With TPSS, we obtain for cubic SiC₂N₄ [Pn3̄m, No. 224] a volume of 21.2 Å³/atom.
Calculations on monoclinic HfZrSn₂S₈ [P2/m, No. 10] with BEEF-vdW yield a volume of 25.2 Å³/atom.
With PET-OMat-S (machine-learned potential), we obtain for tetragonal HgZnSe₂ [I4̄2d, No. 122] a volume of 26.9 Å³/atom.
With PBEsol, we obtain for BaPdAs [P-6m2] a volume of 25.3 Å³/atom.
With MACE-MPA-0 (machine-learned potential), we obtain for La2Fe3CoAs2N2 [Cm] a volume of 14.3 Å³/atom.
Calculations on Ag2CuVTe4 [P-42m] with LDA yield a volume of 27.0 Å³/atom.
With r2SCAN, we obtain for tetragonal La₂Y₆Ag₃Au [I4mm, No. 107] a volume of 27.7 Å³/atom.
With PBEsol, we obtain for tetragonal BaAg₂Zn₂ [I4/mmm, No. 139] a volume of 22.3 Å³/atom.
With r2SCAN, we obtain for triclinic MnFeCo₃Ni₂Pd [P1̄, No. 2] a volume of 11.9 Å³/atom.
Calculations on orthorhombic La₂LuNiAl₃Ge₂ [Amm2, No. 38] with PBEsol yield a volume of 20.3 Å³/atom.
Calculations on trigonal YScAu₂Ga₂ [P3̄m1, No. 164] with r2SCAN+SOC yield a volume of 19.5 Å³/atom.
With PBEsol, we obtain for orthorhombic B₂InP₂As [Pmm2, No. 25] a volume of 16.1 Å³/atom.
With PBEsol, we obtain for trigonal Sc₃GeS₂ [P3̄m1, No. 164] a volume of 18.1 Å³/atom.
With r2SCAN, we obtain for rhombohedral Au₃ZnSn₃ [R3̄, No. 148] a volume of 22.9 Å³/atom.
Calculations on monoclinic TaSnSSe₃ [Pm, No. 6] with r2SCAN+D3(BJ) yield a volume of 24.5 Å³/atom.
With PET-MAD-S 1.6 (machine-learned potential), we obtain for tetragonal IrZn₈ [I4/mmm, No. 139] a volume of 13.9 Å³/atom.
With PBEsol, we obtain for cubic TmHg [Pm3̄m, No. 221] a volume of 24.7 Å³/atom. Experiment gives it a volume of 23.96 Å³/atom (diffraction).
With HSE06, we obtain for tetragonal RbCaCl₃ [P4/mbm, No. 127] a volume of 30.8 Å³/atom.
With PBEsol, we obtain for monoclinic IrPTe [P2₁/c, No. 14] a volume of 19.0 Å³/atom.
Calculations on trigonal PS₂ [P3̄m1, No. 164] with PBEsol+D3(BJ) yield a volume of 16.3 Å³/atom.
With PBEsol, we obtain for tetragonal LiO [P4₂/mnm, No. 136] a volume of 9.7 Å³/atom. As measured, LiO (P63/mmc) has a volume of 8.47 Å³/atom (diffraction).
Calculations on C40 TiSi₂ [P6₂22, No. 180] with LDA yield a volume of 13.5 Å³/atom. When TiSi2 (Fddd) is measured, the volume is 14.14 Å³/atom (diffraction).
With r2SCAN, we obtain for orthorhombic Ta₂TiW₃Mo₁₀ [Pmmm, No. 47] a volume of 15.9 Å³/atom.
With PET-OMat-S (machine-learned potential), we obtain for orthorhombic BeHg₃TeS₃ [Amm2, No. 38] a volume of 25.7 Å³/atom.